First-principles data

tetragonal Mo6NbW in P4/mmm | LAK | density of states within about 0.4 eV of the Fermi level 0.453 states/eV per atom
tetragonal Al4Ni2PtRu(110) surface in P4mm, 6.4 Å thick film | DFT-PBEsol | work function 4.82 eV
hexagonal HIOSr(11-20) surface in P63mc, 6.3 Å thick film | DFT-PBEsol | electron affinity 1.97 eV
tetragonal Al2Ru3Ti in P4/mmm | SevenNet-l3i5 (machine-learned potential) | bulk modulus 234 GPa
monoclinic Ge11Si5 in Cm, substitutional Sb on the Ge site (site 2 of 11), 4.55% Sb-doped | DFT-PBEsol | calculated widest gap near the Fermi level 0.298 eV | calculated gap between filled and empty levels 0.000 eV
tetragonal CoHf5Zn4(110) surface in P4/mmm, 9.1 Å thick film | DFT (LDA) (remark: doubtful: it includes the strain energy of another functional's geometry) | surface energy 2.36 J/m²
trigonal CoNi3Pt2(11-20) surface in P3m1, 3.9 Å thick film | EAM (force field) | surface energy 2.50 J/m²
triclinic As7GaIn7P in P1, substitutional Sn on the As site (site 5 of 7), 1 of 14 replaced | hybrid DFT (HSE06) | calculated gap between filled and empty levels 0.000 eV
tetragonal AgCl2Cs | PET-OMAD-S (machine-learned potential) | volume 29.9 Å³ per atom [experiment: AgCl2Cs (Cmcm): volume = 29.84 Å³/atom (diffraction)]
rhombohedral Ca2Cl2S in R-3m, isolated sheet, N = 3 layers | r2SCAN+D4 | ionization potential 7.38 eV
cubic Al3SnV12 in Fm-3 | optB88-vdW (remark: doubtful: it includes the strain energy of another functional's geometry) | energy of mixing from V3Sn and V3Al in the Pm-3n structure -4.264 meV/atom
cubic Co7Ge6Zr4 in Im-3m, substitutional Ag on the Zr site, 1 of 8 replaced | hybrid DFT (HSE06) | substitution energy 2.72 eV
Ca2PtZn3Ga4 in P-4m2, Na substituting for Ca, 1 in 8 | DFT (r2SCAN) | density of states within about 0.4 eV of the Fermi level 0.367 states/eV per atom
tetragonal K2O4PtRb in I-4m2 | DFT (r2SCAN) | formation energy -1.13 eV per atom
monoclinic Cu2S4Tl2Zr(010) surface in C2/m, 7.4 Å thick film | vdW-DF3-opt2 | ionization potential 5.21 eV
trigonal C6Si3Ta2Ti in P3m1, substitutional N on the C site (site 5 of 6), 1 of 18 replaced | DFT (r2SCAN) | density of states within about 0.4 eV of the Fermi level 0.286 states/eV per atom
tetragonal Ag2Al(100) surface in P4/nmm, 10.0 Å thick film | DFT-PBEsol | surface energy 1.15 J/m²
CsCl-type RuSi in Pm-3m, Li substituting for Ru, 1 in 16 | hybrid DFT (HSE06) (remark: doubtful: it includes the strain energy of another functional's geometry) | substitution energy 2.43 eV
enargite-type copper thiophosphate, substitutional I on the S site (site 2 of 3), 1 of 16 replaced | DFT (r2SCAN) | calculated widest gap near the Fermi level 0.304 eV | calculated gap between filled and empty levels 0.304 eV
W6Fe7 in R-3m, (10-11) surface, 8.0 Å film | DFT-PBEsol | surface energy 3.78 J/m²
rhombohedral barium zirconate(11-20) surface in R-3c, 5.9 Å thick film | DFT (r2SCAN) | electron affinity 0.86 eV
triclinic niobium trisulfide, substitutional Pb on the Nb site (site 1 of 2), 1 of 8 replaced | rVV10 | density of states within about 0.4 eV of the Fermi level 0.243 states/eV per atom
2H-aluminum nitride, substitutional Ir on the Al site, 1 of 24 replaced | r2SCAN-L (remark: doubtful: differences from other cells or methods may come from unequal k-meshes, smearings or other settings) | largest spin moment on one atom 1.144 μB
cubic AlCa3O in Pm-3m | DFT-PBEsol | bulk modulus 55 GPa
rhombohedral C5CrTi3Zr in R3m, neutral missing C atom (site 1 of 5), pure-element reservoirs, 40-atom supercell | SOGGA (remark: doubtful: it includes the strain energy of another functional's geometry) | formation energy 0.75 eV
tetragonal AuMg2Rh(110) surface in P4/mmm, 11.4 Å thick film | DFT-PBEsol | work function 4.40 eV
MnPt2Se6, isolated sheet | mBEEF | calculated widest gap near the Fermi level 0.834 eV | calculated gap between filled and empty levels 0.834 eV
monoclinic AgBaI3(001) surface in C2/m, 15.2 Å thick film | rMS-RPBEl | calculated band gap 3.09 eV
CaSe6Sn4, (100) thin film, with a thickness of about 9 Å, orientation given in the ordered crystal's own axes | BEEF-vdW | work function 5.02 eV
Ba4SrIn6 in P-6m2, neutral In vacancy (10-fold site), 33-atom cell, from the pure elements | rMS-RPBEl (remark: doubtful: it includes the strain energy of another functional's geometry) | formation energy 1.17 eV
monoclinic Mg3O4Zn in C2/c, substitutional In on the Zn site, 1 of 4 replaced | r2SCAN+rVV10 | calculated widest gap near the Fermi level 3.411 eV | calculated gap between filled and empty levels 0.000 eV
monoclinic MoN3Y in P21/m | DFT-PBEsol | mean electron effective mass 0.79 electron masses